Calculated properties

Compound, Space group, experiment, Functional, Remark, Mean atomic volume [A^3/atom]
In₂La₂BaS₇, No. 55, -, PBE+D3, -, 24.0
fluorite-type SrF₂, -, volume 16.26 Å³/atom (diffraction), BEEF-vdW, -, 17.3
PtGd, No. 62, volume 22.25 Å³/atom (diffraction), revPBE, -, 23.4
LaAl, Cmcm, -, revTPSS, -, 25.8
α-PtTi, -, PtTi (Pm-3m): volume 16.26 Å³/atom (diffraction), rev-vdW-DF2, -, 15.4
Pt₃Ta, No. 11, volume 15.35 Å³/atom (diffraction), B3LYP, -, 16.2
Ga₄Mn, No. 229, -, r²SCAN+D4, -, 17.0
Fe₄Bi₂O₉, No. 55, volume 13.34 Å³/atom (diffraction), PBE+D3, D3 may have made this false, 13.5
Ga₃Co, No. 136, volume 15.60 Å³/atom (diffraction), PBE, -, 15.9
Cr₂MgO₄, No. 227, volume 10.33 Å³/atom (diffraction), PBEsol, -, 10.2
B2 NiTi, -, NiTi (P21/m): volume 13.70 Å³/atom (diffraction), vdW-DF2, -, 14.4
B1 CeN, -, volume 15.73 Å³/atom (diffraction), B3LYP, -, 18.1
CsCl-type GaNi, -, volume 12.09 Å³/atom (diffraction), RPBE, -, 12.8
cubic WAg₂O₄, -, -, PBE, -, 15.2
zinc-blende InP, F-43m, volume 25.27 Å³/atom (diffraction), HSE06, -, 25.7
PbAlO(BO3), Pnma, volume 11.33 Å³/atom (diffraction), r²SCAN+D3, -, 11.4
ScNi, Pm-3m, volume 15.94 Å³/atom (diffraction), MS2, -, 15.5
inverse spinel Fe₂CoO₄, No. 74, -, HSEsol, -, 10.2
Rb₄GeP₄Se₁₂, No. 29, "volume 30.18 Å³/atom (293 K, diffraction)", optB86b-vdW, -, 29.6
YNiGe3, Cmmm, -, revPBE+D3, -, 17.4
β-FeB, No. 62, "volume 8.23 Å³/atom (300 K, diffraction)", B3LYP, -, 9.1
Ag7AsS6, P213, volume 20.52 Å³/atom (diffraction), B3LYP, -, 23.2
ZnNd₂BaO₅, No. 140, volume 14.72 Å³/atom (diffraction), revPBE+D3, -, 14.7
reedmergnerite (NaSi₃BO₈), -, volume 11.33 Å³/atom (diffraction), PBE, -, 11.8
GdFe3(BO3)4, R32, "volume 9.87 Å³/atom (297 K, diffraction)", vdW-DF-cx, -, 10.0
hexagonal Ni₂P, -, volume 11.17 Å³/atom (diffraction), r2SCAN, -, 10.9
AlNiY, No. 189, -, BEEF-vdW, -, 18.4
Zn₂P₂S₆, No. 12, -, B3LYP, it relaxed far from the starting structure, 34.9
Ni₄B₃, No. 62, volume 8.36 Å³/atom (diffraction), revPBE, -, 8.6
K2AgVS4, Fddd, volume 26.18 Å³/atom (diffraction), r²SCAN0, -, 26.4
Fe2TiO4, Imma, Fe2TiO4 (Fd-3m): volume 11.14 Å³/atom (diffraction), r2SCAN, -, 10.8
Mn₂Ta, No. 194, volume 13.26 Å³/atom (diffraction), r²SCANh, -, 15.3